First-principles data

Task: estimate the PBEsol+D3(BJ) result for a sheet of InGaSe2 in P3m1 (1 layer) (remark: doubtful).
Answer: ionization energy 5.67 eV

Task: estimate the PBE result for the neutral As self-interstitial (Asᵢ) in WZ AlAs (48-atom supercell).
Answer: net spin moment of the cell 1 μB and largest spin moment on one atom 0.113 μB

Task: estimate the PBE result for a vanadium dopant on a Mo site (3-fold site) in Ta₃Mo₃C₄Si₂ in P3̄m1, trigonal (11.1% V-doped).
Answer: lattice constant a 3.124 Å, lattice constant c 17.66 Å, mean distance from the doped site to its 3 nearest neighbours 2.053 Å and change in volume per atom -0.564 %

Q: What does r2SCAN give for a neutral missing Zn atom (v_Zn) in MgZnO₂ in P4/mmm, tetragonal (32-atom supercell) (remark: doubtful: the moment doesn't fit the electron count, so bands are partly filled on this k-mesh)?
A: The net spin moment of the cell is 1.353 μB and the largest spin moment on one atom is 0.103 μB.

Task: estimate the PBEsol result for Zn₃SSeTe in P3m1, trigonal.
Answer: hole mass (harmonic mean over directions) 0.216 m_e, shear modulus (Hill average) 28.18 GPa, Young's modulus (Hill average) 73.52 GPa, elastic constant C11 106.1 GPa and elastic constant C12 42.17 GPa

Q: What does PBEsol give for a (100) slab of Y₂O₃ (approx. thickness 11 Å, Se instead of the outermost O)?
A: The calculated band gap is 1.25 eV.

Q: What does r2SCAN+D3(BJ) give for Bi₂Sb₂Se₃TeS₂ in Pm, monoclinic (remark: doubtful: the gap is so narrow that the bands may be inverted)?
A: The hole mass (harmonic mean over directions) is 0.193 m_e.

Task: estimate the HSEsol result for the neutral Ti self-interstitial (Tiᵢ) in half-Heusler TiPtGe in F4̄3m, cubic (48-atom supercell).
Answer: calculated gap between filled and empty levels 0.000 eV, net spin moment of the cell 4 μB and largest spin moment on one atom 1.286 μB

Task: estimate the HSE06@PBE result for a (0 0 1)-oriented surface of anatase-type ZrO₂ (t_film = 8.1 Å).
Answer: calculated smallest direct gap 5.330 eV
In the lab, bulk ZrO2 (monoclinic, P21/c) shows a smallest direct gap of 5.3 eV (electron energy loss spectroscopy).

Task: estimate the HSEsol result for a 2D form of MnFeP₂Te₆.
Answer: magnetic moment 0.45 μB per atom

Task: estimate the LDA result for ZrPtSi in F-43m (remark: doubtful: it includes the strain energy of another functional's geometry).
Answer: formation energy -1.07 eV per atom

Task: estimate the PBE0@PBE result for a 2D form of rhombohedral WS₂ (2 layers thick) (remark: doubtful).
Answer: ionization energy 5.79 eV
As measured, WS2 (R3m) has an ionisation energy of 5.74 eV (film, 1 layer).

Q: What does PBE give for the (110) surface of rock-salt LuSe in Fm-3m (8.0 Å film)?
A: The surface energy is 0.81 J/m².

Task: estimate the SevenNet-0 (machine-learned potential) result for a neutral missing O atom (v_O) (next to 2 Ga, 1 In and 1 Zn) in InGaZnO₄ in Imma, orthorhombic (28-atom supercell, referenced to the pure elements).
Answer: formation energy 4.33 eV

Q: What does PBE give for a neutral missing Cl atom (v_Cl) in hexagonal LaCl₃ (24-atom supercell, La-rich conditions) (remark: doubtful: it includes the strain energy of another functional's geometry)?
A: The formation energy is 0.58 eV.

Q: What does r2SCAN give for a Li dopant on a Pt site (Li_Pt) in Cu3Au-type ScPt₃ (16.7% Li-doped) (remark: doubtful)?
A: The density of states within about 0.4 eV of the Fermi level is 0.301 states/eV per atom.

Task: estimate the PBEsol result for PtAu in R3̄m, rhombohedral.
Answer: density of states within about 0.2 eV of the Fermi level 0.587 states/eV per atom and mean Fermi velocity 6.437 10⁵ m/s

Task: estimate the rigid-ion Morse (force field) result for a (1 1 0)-oriented surface of rutile GeO₂ (t_film = 9.4 Å).
Answer: surface energy 1.97 J/m²

Q: What does HSE06 give for a (0 1 0)-oriented surface of ScCu₂InO₄ in C2/m, monoclinic (t_film = 6.4 Å)?
A: The calculated smallest direct gap is 2.127 eV.

Task: estimate the PET-OMat-S+D3(BJ) (machine-learned potential) result for a 2D form of HfZrN₂Cl₂ in C2/m, monoclinic (2 layers thick).
Answer: cleavage energy 0.28 J/m²

Q: What does PET-OMAD-S+D3(BJ) (machine-learned potential) give for a 2D form of WMoSe₄ in Pmma, orthorhombic (2 layers thick)?
A: The cleavage energy is 0.92 J/m².

Q: What does r2SCAN give for a (1 1 0)-oriented surface of HfZr₂N₃ in I4/mmm, tetragonal (t_film = 9.1 Å) (remark: doubtful: it includes the strain energy of another functional's geometry)?
A: The surface energy is 1.62 J/m².

Task: estimate the RPBE result for neutral Cu on the S site (Cu_S) (next to 1 Li and 3 Zr) in LiCuZr₄S₈ in I4̄m2, tetragonal (28-atom supercell, referenced to the pure elements) (remark: doubtful: it includes the strain energy of another functional's geometry).
Answer: formation energy 4.10 eV

Q: What does revTPSS give for the neutral Si self-interstitial (Siᵢ) in 6R-CaSi₂ (24-atom supercell)?
A: The density of states within about 0.4 eV of the Fermi level is 0.244 states/eV per atom.